Computed values

formula, symmetry, method, volume per atom [Å³/atom], observed
YNi4Cd, F-43m, r²SCAN, 14.1, -
Sr3ErCrO6, R-3c, r²SCAN, 14.0, -
CaPd3, Pm-3m, GGA-PBE, 17.6, -
LiTm2AsS2, P6_3/mmc, r²SCAN, 21.2, -
YCoGa, Pnma, r²SCAN, 18.2, -
Ca2BiBr, R-3m, r2SCAN+rVV10, 32.2, -
MgZn2N2, Pmma, r²SCAN, 11.8, -
InSbO4, P-421m, r2SCAN+rVV10, 12.1, -
VPd6Pt3, Pm, r²SCAN, 14.8, -
IrPd2Zn3, Cmmm, BEEF-vdW, 14.5, -
NaVN2, R-3m, r²SCAN, 10.2, -
L12 ScPt3, Pm-3m, r2SCAN+rVV10, 15.6, volume = 15.50 Å³/atom (diffraction)
LiCuNb2S4, R-3m, r²SCAN, 15.7, -
Pt2PbBi2Sb, Pm, r2SCAN+rVV10, 25.5, -
Ge2OS, P2_1, r2SCAN+D4, 19.7, -
KThPt2, Pmmn, r2SCAN+rVV10, 26.2, -
TiGeSi, Cmcm, r²SCAN, 15.1, -
LaNi, Cmcm, r2SCAN+rVV10, 22.3, -
WSeBr, F-43m, r2SCAN+rVV10, 21.9, -
GdGaGe, P-6m2, r²SCAN, 20.9, -
Cs2Li3InO4, P4_2/nnm, r²SCAN, 16.1, -
RaPdP, P2_1/c, r²SCAN, 26.6, -
La3C2O2, I4/mmm, r2SCAN+rVV10, 17.6, -
sodium orthotantalate, P2/c, r²SCAN, 12.0, -
LaYReRu3, P-3m1, GGA-PBE, 18.7, -
B19 TiPt, Pmma, r2SCAN+rVV10, 15.3, TiPt (Pm-3m): volume = 16.26 Å³/atom (diffraction)
ScMg2, P6_3/mmc, r²SCAN, 23.7, -
KVO2(SeO3), P2_1/c, r²SCAN, 18.2, -
half-Heusler MgPdSb, F-43m, r2SCAN+rVV10, 20.6, -
NdNiSi2, Cmcm, r²SCAN, 17.2, -
K2CdSiO4, Pc, r²SCAN, 15.8, -
lead(II) iodide, P-3m1, HSE06+D3, 40.2, volume = 41.79 Å³/atom (diffraction)